Simulation summary

[DFT-r2SCAN] C3 Ta2 Zr1 (space group P-3m1, No. 164): lattice constant a = 3.206 angstrom, lattice parameter c = 7.871 angstrom, ρ_calc = 11.59 g/cm³, average nearest-neighbor distance = 2.252 angstrom, shortest center-to-vertex distance in the Ta coordination polyhedron = 2.234 angstrom, largest Ta–ligand distance in the first coordination shell = 2.248 angstrom
[DFT-PBEsol] Ga3AsSb2 (space group I-4m2), -1.2% uniaxial strain along [001]: lattice constant a = 4.244 angstrom, lattice parameter c = 17.62 angstrom, ρ_calc = 5.521 g/cm³, average nearest-neighbor distance = 2.562 angstrom, shortest center-to-vertex distance in the Ga coordination polyhedron = 2.506 angstrom, largest Ga–ligand distance in the first coordination shell = 2.620 angstrom
[DFT-PBEsol] Ga2 O4 Pb1 (space group Cc, No. 9): lattice constant a = 5.253 angstrom, lattice parameter b = 9.367 angstrom, lattice parameter c = 8.564 angstrom, ρ_calc = 6.473 g/cm³, average nearest-neighbor distance = 1.905 angstrom, conventional-cell β = 90.00 °
[DFT-PBE] HfTiNbN3 (space group P3m1): lattice constant a = 3.124 angstrom, lattice parameter c = 7.608 angstrom, ρ_calc = 9.328 g/cm³, average nearest-neighbor distance = 2.184 angstrom, shortest center-to-vertex distance in the N coordination polyhedron = 2.125 angstrom, largest N–ligand distance in the first coordination shell = 2.243 angstrom
[DFT-PBEsol] PtNi3Ge2Si2 (space group Pm), +4.5% biaxial strain in the (001) plane: lattice constant a = 5.560 angstrom, lattice parameter b = 3.611 angstrom, lattice parameter c = 5.490 angstrom, ρ_calc = 8.626 g/cm³, average nearest-neighbor distance = 2.343 angstrom, shortest center-to-vertex distance in the Si coordination polyhedron = 2.253 angstrom
[DFT-PBEsol] Mg2 Pb1 Pt1 (space group P63/mmc, No. 194), pressure: 0.5 GPa: lattice constant a = 4.718 angstrom, lattice parameter c = 8.404 angstrom, ρ_calc = 9.242 g/cm³, average nearest-neighbor distance = 2.721 angstrom, shortest center-to-vertex distance in the Mg coordination polyhedron = 2.720 angstrom, largest Mg–ligand distance in the first coordination shell = 3.101 angstrom
[DFT-PBE] ordered Sn0.2Si0.3Ge0.5 (space group R3m, No. 160), -2.25% equibiaxial strain in (11-20): lattice constant a = 4.073 angstrom, lattice parameter c = 49.64 angstrom, ρ_calc = 4.701 g/cm³, average nearest-neighbor distance = 2.451 angstrom, shortest center-to-vertex distance in the Si coordination polyhedron = 2.379 angstrom, largest Si–ligand distance in the first coordination shell = 2.488 angstrom
[DFT (LDA)] ordered MoTa0.5Nb0.5O4 (space group Cmm2, No. 35), -3% equibiaxial strain in (001): lattice constant a = 6.668 angstrom, lattice parameter b = 6.681 angstrom, lattice parameter c = 5.857 angstrom, ρ_calc = 7.558 g/cm³, average nearest-neighbor distance = 1.941 angstrom, shortest center-to-vertex distance in the O coordination polyhedron = 1.878 angstrom
[PBE+D3(BJ)] Sn2S3Se (space group P3m1): lattice constant a = 3.709 angstrom, lattice parameter c = 11.78 angstrom, ρ_calc = 4.884 g/cm³, average nearest-neighbor distance = 2.612 angstrom
[DFT-PBEsol] Ag3 Au2 Cu3 (space group P4mm, No. 99): lattice constant a = 3.956 angstrom, lattice parameter c = 7.555 angstrom, ρ_calc = 12.76 g/cm³, average nearest-neighbor distance = 2.659 angstrom
[DFT-r2SCAN] O6 Ru1 Sr2 Ti1 (space group P4/mmm, No. 123): lattice constant a = 3.922 angstrom, lattice parameter c = 7.866 angstrom, ρ_calc = 5.767 g/cm³, average nearest-neighbor distance = 2.114 angstrom, shortest center-to-vertex distance in the Sr coordination polyhedron = 2.759 angstrom, largest Sr–ligand distance in the first coordination shell = 2.796 angstrom
[DFT-PBE] ordered Sn0.875Si0.125 (space group P-43m, No. 215): lattice constant a = 6.492 angstrom, ρ_calc = 5.215 g/cm³, average nearest-neighbor distance = 2.749 angstrom
[DFT-PBEsol] Co11 Pd3 (space group P3m1, No. 156), +1.2% equibiaxial strain in (0001): lattice constant a = 2.587 angstrom, lattice parameter c = 28.24 angstrom, ρ_calc = 9.816 g/cm³, average nearest-neighbor distance = 2.447 angstrom, shortest center-to-vertex distance in the Co coordination polyhedron = 2.391 angstrom, largest Co–ligand distance in the first coordination shell = 2.633 angstrom
[DFT-PBEsol] Hf1 N4 Nb2 W1 (space group Pmm2, No. 25), +0.5% equibiaxial strain in (001): lattice constant a = 2.972 angstrom, lattice parameter b = 5.588 angstrom, lattice parameter c = 5.091 angstrom, ρ_calc = 11.87 g/cm³, average nearest-neighbor distance = 2.174 angstrom, shortest center-to-vertex distance in the Nb coordination polyhedron = 2.183 angstrom
[PBE+U] C4 Cu1 Eu1 (space group I4/mmm, No. 139): lattice constant a = 9.777 angstrom, lattice parameter c = 6.934 angstrom
[DFT-PBEsol] SiGe (space group R3m): lattice constant a = 3.920 angstrom, lattice parameter c = 38.38 angstrom, ρ_calc = 3.928 g/cm³, average nearest-neighbor distance = 2.384 angstrom, shortest center-to-vertex distance in the Ge coordination polyhedron = 2.393 angstrom, largest Ge–ligand distance in the first coordination shell = 2.458 angstrom
[PBE+U] Al1 Mn4 O8 Si1 (space group P-1, No. 2): lattice constant a = 4.950 angstrom, lattice parameter b = 6.309 angstrom, lattice parameter c = 10.64 angstrom
[DFT-r2SCAN] Ga4Al2P3As3 (space group P3m1): lattice constant a = 3.923 angstrom, lattice parameter c = 19.40 angstrom, ρ_calc = 4.179 g/cm³, average nearest-neighbor distance = 2.398 angstrom, shortest center-to-vertex distance in the As coordination polyhedron = 2.422 angstrom, largest As–ligand distance in the first coordination shell = 2.460 angstrom
[DFT-PBE] ordered ZnSe0.4Te0.6 (space group I-4m2, No. 119), +3% strain applied along the [001] axis: lattice constant a = 4.213 angstrom, lattice parameter c = 30.80 angstrom, ρ_calc = 5.271 g/cm³, average nearest-neighbor distance = 2.586 angstrom, shortest center-to-vertex distance in the Se coordination polyhedron = 2.536 angstrom, largest Se–ligand distance in the first coordination shell = 2.537 angstrom
[DFT-PBEsol] ordered KTa0.5Nb0.5O3 (space group Amm2, No. 38), +0.75% equibiaxial strain in (001): lattice constant a = 4.012 angstrom, lattice parameter b = 8.024 angstrom, lattice parameter c = 7.983 angstrom, ρ_calc = 5.791 g/cm³, average nearest-neighbor distance = 2.133 angstrom, shortest center-to-vertex distance in the Nb coordination polyhedron = 1.920 angstrom
[DFT-PBEsol] Lu1 Nb1 O8 Si2 (space group I-4m2, No. 119): lattice constant a = 6.592 angstrom, lattice parameter c = 5.926 angstrom, ρ_calc = 5.829 g/cm³, average nearest-neighbor distance = 1.714 angstrom
[DFT-PBEsol] wurtzite CdO (space group P63mc), +1% biaxial strain in the (0001) plane: lattice constant a = 3.674 angstrom, lattice parameter c = 5.577 angstrom, ρ_calc = 6.542 g/cm³, average nearest-neighbor distance = 2.194 angstrom, shortest center-to-vertex distance in the Cd coordination polyhedron = 2.194 angstrom, largest Cd–ligand distance in the first coordination shell = 2.227 angstrom [expt.: unstrained CdO (rock-salt, Fm-3m): density = 8.15 g/cm³]
[DFT-PBEsol] Si2N2O (space group I4/mmm), at 4.5 GPa: lattice constant a = 3.452 angstrom, lattice parameter c = 8.951 angstrom, ρ_calc = 3.120 g/cm³, average nearest-neighbor distance = 1.703 angstrom, mean Si-site bond distance (CN = 5) = 1.791 angstrom [expt.: Si2N2O (sinoite, Cmc21) at ambient pressure: density = 2.84 g/cm³ (calculated from X-ray cell)]
[DFT-r2SCAN] Ba1 Si2 (space group P6/mmm, No. 191): lattice constant a = 4.114 angstrom, lattice parameter c = 5.117 angstrom, ρ_calc = 4.285 g/cm³, average nearest-neighbor distance = 2.747 angstrom [expt.: a = 4.39, c = 4.83 Å (diffraction); Ba1 Si2 (orthorhombic Ba1 Si2 type, Pnma): density = 3.68 g/cm³]
[rev-vdW-DF2] C3 Ge3 Sn2 (space group P3m1, No. 156), pressure: 6 GPa: lattice constant a = 2.941 angstrom, lattice parameter c = 16.17 angstrom, ρ_calc = 6.734 g/cm³, average nearest-neighbor distance = 2.032 angstrom, shortest center-to-vertex distance in the Sn coordination polyhedron = 2.192 angstrom, largest Sn–ligand distance in the first coordination shell = 2.941 angstrom
[DFT-PBEsol] Cs4HfZrI12 (space group R-3m), +2% biaxial strain in the (10-10) plane: lattice constant a = 8.124 angstrom, lattice parameter c = 40.69 angstrom, ρ_calc = 4.901 g/cm³, average nearest-neighbor distance = 3.110 angstrom, shortest center-to-vertex distance in the I coordination polyhedron = 2.825 angstrom, largest I–ligand distance in the first coordination shell = 2.854 angstrom
[DFT-PBEsol] C3 Ge3 Pb1 Si5 (space group P3m1, No. 156), +1.5% strain applied along the [1-100] axis: lattice constant a = 3.629 angstrom, lattice parameter c = 17.98 angstrom, ρ_calc = 4.919 g/cm³, average nearest-neighbor distance = 2.086 angstrom, shortest center-to-vertex distance in the Si coordination polyhedron = 1.871 angstrom, largest Si–ligand distance in the first coordination shell = 2.376 angstrom
[DFT-PBE] C5 Ge3 Si5 Sn3 (space group R3m, No. 160), +1.5% equibiaxial strain in (0001): lattice constant a = 3.646 angstrom, lattice parameter c = 71.32 angstrom, ρ_calc = 4.699 g/cm³, average nearest-neighbor distance = 2.108 angstrom, shortest center-to-vertex distance in the C coordination polyhedron = 1.891 angstrom, largest C–ligand distance in the first coordination shell = 2.232 angstrom
[PBE+D3(BJ)] Mo3 Re1 S8 (space group Pmm2, No. 25), +3% strain applied along the [100] axis: lattice constant a = 3.226 angstrom, lattice parameter b = 11.96 angstrom, lattice parameter c = 5.413 angstrom, ρ_calc = 5.810 g/cm³, average nearest-neighbor distance = 2.388 angstrom, shortest center-to-vertex distance in the Mo coordination polyhedron = 2.392 angstrom
[DFT-PBE] ordered Zr0.5Ti0.5H (space group Pm, No. 6), -1.5% equibiaxial strain in (001): lattice constant a = 5.636 angstrom, lattice parameter b = 3.077 angstrom, lattice parameter c = 7.924 angstrom, ρ_calc = 5.136 g/cm³, average nearest-neighbor distance = 1.915 angstrom, shortest center-to-vertex distance in the Zr coordination polyhedron = 2.001 angstrom
[DFT-PBEsol] Fe1 Mn1 (space group P4/nmm, No. 129): lattice constant a = 2.766 angstrom, lattice parameter c = 5.667 angstrom, ρ_calc = 8.488 g/cm³, average nearest-neighbor distance = 2.394 angstrom, shortest center-to-vertex distance in the Fe coordination polyhedron = 2.408 angstrom, largest Fe–ligand distance in the first coordination shell = 2.437 angstrom
[DFT-PBEsol] ordered LiTa0.5Nb0.5O3 (space group R-3, No. 148), +1.5% equibiaxial strain in (0001): lattice constant a = 5.244 angstrom, lattice parameter c = 13.58 angstrom, ρ_calc = 5.912 g/cm³, average nearest-neighbor distance = 1.995 angstrom, shortest center-to-vertex distance in the Nb coordination polyhedron = 1.984 angstrom, largest Nb–ligand distance in the first coordination shell = 1.984 angstrom